When KH2PO4 (Fdd2) is measured, the volume is 11.85 Å³/atom (diffraction). According to HSE06, KH2PO4 (Fdd2) has a volume of 12 Å³/atom.

At the PBEsol level, CoRhAu (P4/nmm) shows a volume of 14 Å³/atom.